{"compound": "Zr₃Ge₃N₈", "space_group": "P6̄", "method": "HSE06@PBE", "computed band gap [eV]": 2.75}
{"compound": "MoNbV₂O₈", "space_group": "Pm", "method": "PET-OMat-S (machine-learned potential)", "remark": "doubtful: it relaxed to a cell whose proportions differ from the given one's by over 8%; without LO-TO splitting", "highest zone-center phonon [cm-1]": 739}
{"compound": "gadolinium oxybromide", "space_group": "P4/nmm", "method": "DFT-LDA", "largest spin moment on one atom [μB]": 6.875}
{"compound": "Ti₂NbHf₃C₆", "space_group": "C2/m", "method": "PET-MAD-S 1.6 (machine-learned potential)", "bulk modulus [GPa]": 233}
{"compound": "FePO4", "space_group": "Cmcm", "system": "spins ferromagnetic", "method": "GGA-PBEsol", "formation energy [eV/atom]": -1.86, "experiment": "FePO4 (phase not stated): formation enthalpy = -299.6 kcal/mol (298 K)"}
{"compound": "Pb₃CdO₄", "space_group": "P4mm", "method": "PBE+D3(BJ)", "density [g/cm³]": 8.708, "mean distance to the nearest neighbour [Å]": 2.309, "lattice constant a [Å]": 4.166, "lattice constant c [Å]": 8.767, "mean distance from the Pb site to its 4 nearest neighbours [Å]": 2.372}
{"compound": "In2O3", "space_group": "P-3m1", "method": "DFT-LDA", "remark": "doubtful: it includes the strain energy of another functional's geometry", "energy relative to the Ia-3 structure [meV/atom]": 145.2}
{"compound": "CoPtFe", "space_group": "P3m1", "method": "GGA-PBE", "density of states within about 0.2 eV of the Fermi level [states/eV per atom]": 1.153, "mean Fermi velocity [10⁵ m/s]": 2.719, "spin polarisation near the Fermi level [%]": -68.03, "largest spin moment on one atom [μB]": 2.800, "Drude plasma energy (mean over directions) [eV]": 5.837, "Drude plasma energy (in the basal plane) [eV]": 6.198}
{"compound": "Mo₇NbN₈", "space_group": "P3m1", "method": "MACE-MPA-0 (machine-learned potential)", "lowest optical phonon at the zone centre (negative if imaginary) [cm⁻¹]": 34.72}
{"compound": "ordered AlP₀.₇₅As₀.₂₅", "space_group": "P4̄m2", "method": "AM05", "elastic constant C33 [GPa]": 119.8, "elastic constant C44 [GPa]": 57.43, "Poisson's ratio (Hill average)": 0.264, "Vickers hardness (empirical estimate) [GPa]": 6.733, "longitudinal speed of sound in a polycrystal [km/s]": 7.199, "transverse speed of sound in a polycrystal [km/s]": 4.077}
{"compound": "gallium nitride", "method": "DFT-LDA", "elastic Debye temperature [K]": 631.1, "experiment": "Debye temperature = 600 K (298 K)"}
{"compound": "Ti₅ZrN₆", "space_group": "C2/m", "system": "+0.5% uniaxial strain along [100]", "method": "GGA-PBE", "density of states within about 0.4 eV of the Fermi level [states/eV per atom]": 0.413, "energy relative to the unstrained cell [meV/atom]": 0.312, "uniaxial stress, positive in tension [GPa]": 1.971}
{"compound": "6H-silicon carbide", "space_group": "P6₃mc", "system": "started as P63mc (form 2)", "method": "r²SCAN", "computed band gap [eV]": 2.39, "experiment": "band gap = 3.03 eV (6H, 0 K, indirect)"}
{"compound": "ordered K₀.₅Li₀.₅TaO₃", "space_group": "R3", "system": "at 6 GPa", "method": "GGA-PBE", "remark": "doubtful", "longest distance from O to its first shell of neighbours [Å]": 2.174}
{"compound": "stishovite (silica)", "method": "HSE06@PBE", "computed smallest direct gap [eV]": 7.150, "experiment": "optical gap = 8.75 eV (single crystal, 290 K, optical absorption threshold)"}
{"compound": "HfPbLa₂O₆", "space_group": "R3̄", "method": "SevenNet-0 (machine-learned potential)", "formation energy [eV/atom]": -2.98}